Computed values

compound; symmetry; case; method; remark; result; measured
Sr2CuO2Cl2; #139; r2SCAN-optimized structure; r2SCAN with independent particles and G0W0's gap, where absorption reaches 1 per μm; by direct transitions alone, 0.52 eV above the indirect gap; computed optical bandgap (E_g^opt) 2.23 eV; optical gap = 2.0 eV (roughly, at the peak of the charge-transfer exciton, at an unstated temperature, from the optical absorption spectrum)
chalcopyrite CuGaS2; -; -; SCAN; -; "c33 122 GPa; c44 55.5 GPa; c66 56.8 GPa"; -
InAlP2; I-42d; -; vdW-DF3-opt2; -; "unit cell dimension a 5.696 angstrom; c-axis length 11.342 angstrom"; -
wüstite (FeO); -; based on the r²SCAN + U crystal structure; r2SCAN with its own U and V; -; computed band-gap energy 3.05 eV; -
hexagonal InN; -; -; RPBE; -; "unit cell dimension a 3.611 angstrom; c-axis length 5.836 angstrom"; a = 3.54, c = 5.7 Å
RbSn2Br5; #140; -; vdW-DF-cx; -; formation energy -1.07 eV/atom; -
Ba2BiFeS5; #62; -; HSEsol; -; atomic volume 26.0 A^3/atom; volume = 26.52 Å³/atom (293 K, diffraction)
K3GdF6; #14; -; DFT (PBE); -; net spin moment 0.70 Bohr magnetons per atom; -
Rh2O3; R-3c; -; vdW-DF-cx; -; formation energy -0.77 eV/atom; Rh2O3 (phase not stated): formation enthalpy = -383 kJ/mol (298 K)
marcasite-type RuSb2; -; -; r2SCAN meta-GGA; -; b-axis length 6.719 angstrom; a = 5.951, b = 6.674, c = 3.179 Å (diffraction, on the paper's own axes)
A15 Cr3Ga; #223; -; r2SCAN0; in its own antiferromagnetic order; net spin moment 0.00 Bohr magnetons per atom; -
gray As; #166; -; rev-vdW-DF2; -; atomic volume 22.1 A^3/atom; volume = 21.30 Å³/atom (4 K, diffraction)
Ag7PbP3S12; #14; r2SCAN-optimized structure; r2SCANh; -; computed smallest direct gap 2.63 eV; -
LaTi2Al20; #227; -; HSE06+D3; -; atomic volume 16.4 A^3/atom; volume = 17.52 Å³/atom (298 K, diffraction)
MgAgAs-type ErPdSb; -; -; r2SCANh; 4f levels left out; computed band-gap energy 0.59 eV; band gap = 0.28 eV (polycrystal, Arrhenius slope of high-temperature resistivity)
tetragonal LaC2; -; -; r2SCAN meta-GGA; -; "unit cell dimension a 3.954 angstrom; c-axis length 6.577 angstrom"; a = 3.934, c = 6.572 Å (CaC2 type, 297 K, neutron diffraction)